First-principles data

According to r2SCAN+U, orthorhombic TlFe2F7 (space group Ima2) has a magnetic moment of 0.00 μB per atom.
Experiment gives EuIn2As2 (P63/mmc) a saturation moment per atom of 1.38 μB (single crystal, in a saturating field, 2 K, magnetization isotherm). According to r2SCAN+rVV10, EuIn2As2 (space group P63/mmc) (remark: the magnetic order is undecided) has a magnetic moment of 1.40 μB per atom.
At the DFT-r2SCAN level, monoclinic CsMn2FeSe4 (space group P2) (remark: the magnetic order is undecided) shows a magnetic moment of 0.62 μB per atom.
At the DFT-PBE level, hexagonal cobalt monogermanide (space group P6/mmm) shows a magnetic moment of 0.00 μB per atom.
At the DFT-r2SCAN level, Be4ReN5 (space group I-4) shows a magnetic moment of 0.00 μB per atom.
At the HSE06+D3 level, monoclinic LiOH·H2O (space group C2/m) shows a magnetic moment of 0.00 μB per atom.
According to r2SCAN+U, tavorite iron fluorosulfate (space group C2/c) has a magnetic moment of 0.00 μB per atom.
According to r2SCAN+rVV10, NiBr4 (space group P-3m1) (remark: the magnetic order is undecided) has a magnetic moment of 0.40 μB per atom.
According to DFT-r2SCAN, NaCoSnO4 (space group P-6) has a magnetic moment of 0.00 μB per atom.
At the r2SCAN+rVV10 level, trigonal KLiPbCl6 (space group P-31c) shows a magnetic moment of 0.00 μB per atom.
According to DFT-r2SCAN, cubic K3SeF (space group Pm-3m) has a magnetic moment of 0.00 μB per atom.
According to r2SCAN+rVV10, CuBe2AsS (space group P4/nmm) has a magnetic moment of 0.00 μB per atom.
At the r2SCAN+U+rVV10 level, Cr3(PO4)2 (space group C2) shows a magnetic moment of 0.31 μB per atom.
At the DFT-r2SCAN level, orthorhombic Li2Zn3O4 (space group Cmcm) shows a magnetic moment of 0.00 μB per atom.
According to DFT-r2SCAN, cubic Dy2RhAu (space group Fm-3m) (remark: 4f moments left out) has a magnetic moment of 0.00 μB per atom.
At the DFT-r2SCAN level, cubic SrAg (space group Pm-3m) shows a magnetic moment of 0.00 μB per atom.